Task: estimate the DFT-PBE result for trigonal Al1 Ga5 P6 (P3m1, No. 156) (+0.5% biaxial strain in the (0001) plane).
Answer: cell volume per atom 21.0 Å³ per atom

When unstrained ZrO2 (Pca21) is measured, the volume is 11.28 Å³/atom (diffraction).
Task: estimate the DFT-PBE result for ZrO2 (Pca21) (-3% uniaxial strain along [010]).
Answer: cell volume per atom 11.5 Å³ per atom

When unstrained Na2CO3 (C2/m) is measured, the volume is 11.52 Å³/atom (diffraction).
Task: estimate the DFT-PBE result for natrite (sodium carbonate) (+1.2% biaxial strain in the (001) plane).
Answer: cell volume per atom 12.1 Å³ per atom

Task: estimate the PET-MAD-S 1.6 (machine-learned potential) result for tetragonal Ge1 Sb2 Se4 (I-4m2, No. 119).
Answer: cell volume per atom 26.3 Å³ per atom

Q: What does DFT-PBEsol give for Ti3AlC2 (P63/mmc) (+3% uniaxial strain along [0001])?
A: The cell volume per atom is 12.7 Å³ per atom.

Measurements on unstrained Li2GeO3 (Cmc21) find a volume of 10.66 Å³/atom (diffraction).
Q: What does PET-OMat-S+D3(BJ) (machine-learned potential) give for orthorhombic Li₂GeO₃ (lithium metagermanate) (Cmc2₁, No. 36) (+0.5% biaxial strain in the (010) plane)?
A: The cell volume per atom is 10.6 Å³ per atom.

Q: What does RPBE give for hexagonal Al2 Sn1 (P6₂22, No. 180)?
A: The cell volume per atom is 21.3 Å³ per atom.

Experiment gives unstrained GaAs (F-43m) a volume of 22.59 Å³/atom (diffraction).
Task: estimate the DFT (LDA) result for zincblende gallium arsenide (F-43m, No. 216) (-0.8% uniaxial strain along [110]).
Answer: cell volume per atom 22.1 Å³ per atom

Task: estimate the MACE-MPA-0 (machine-learned potential) result for orthorhombic Si4 Ta2 Ti1 W1 (Pmm2, No. 25).
Answer: cell volume per atom 15.2 Å³ per atom

Q: What does WC give for PbHfO2F2 (R3m)?
A: The cell volume per atom is 13.7 Å³ per atom.

Task: estimate the PBE+D3(BJ) result for trigonal Ga3 In1 Se3 Te1 (P3m1, No. 156).
Answer: cell volume per atom 27.1 Å³ per atom

In the lab, SnSb (Fm-3m) shows a volume of 28.79 Å³/atom (diffraction).
Task: estimate the optB86b-vdW result for rock-salt SnSb (Fm-3m).
Answer: cell volume per atom 29.1 Å³ per atom